DFT results

At the GGA-PBEsol level, AgAuSe in Fddd, No. 70 shows a formation energy of 0.0 eV per atom.
According to DFT-LDA, PdPt₂Si₄Ti in Pm, No. 6 has a formation energy of -0.6 eV per atom.
At the DFT-LDA level, ReS₃SeV in P3m1, No. 156 (remark: doubtful: it includes the strain energy of another functional's geometry) shows a formation energy of -0.8 eV per atom.
At the GGA-PBEsol level, S₅SeZn₆ in P4̄m2, No. 115 shows a formation energy of -0.8 eV per atom.
According to AM05, As₂F₁₂KTl in P1̄, No. 2 (remark: doubtful: it includes the strain energy of another functional's geometry) has a formation energy of -2.3 eV per atom.
At the PET-OMAD-S (machine-learned potential) level, C₃GeSi₂ in Imm2, No. 44 shows a formation energy of 0.5 eV per atom.
According to GGA-PBE, yttrium tantalate (YTaO₄) in Pmn2₁, No. 31 has a formation energy of -3.2 eV per atom. Measurements on YTaO4 (M' monoclinic, P2/c) find a formation enthalpy of -2067 kJ/mol (powder, 298 K, oxide melt solution calorimetry with literature oxide enthalpies).
According to GGA-PBE, K5AgTe3 in P-62m has a formation energy of -0.8 eV per atom.
According to AM05, NbO₆Sr₂Ti in I4/m, No. 87 has a formation energy of -3.2 eV per atom.
According to PET-MAD-S 1.6 (machine-learned potential), Ag₄Lu₃Sc in Im3̄m, No. 229 has a formation energy of -0.3 eV per atom.
At the MACE-MPA-0+D3(BJ) (machine-learned potential) level, ordered MoSe₁.₅Te₀.₅ in Imm2, No. 44 shows a formation energy of -0.6 eV per atom.
According to PET-MAD-S 1.6+D3(BJ) (machine-learned potential), In2Ga3As5 in C2 has a formation energy of -0.4 eV per atom.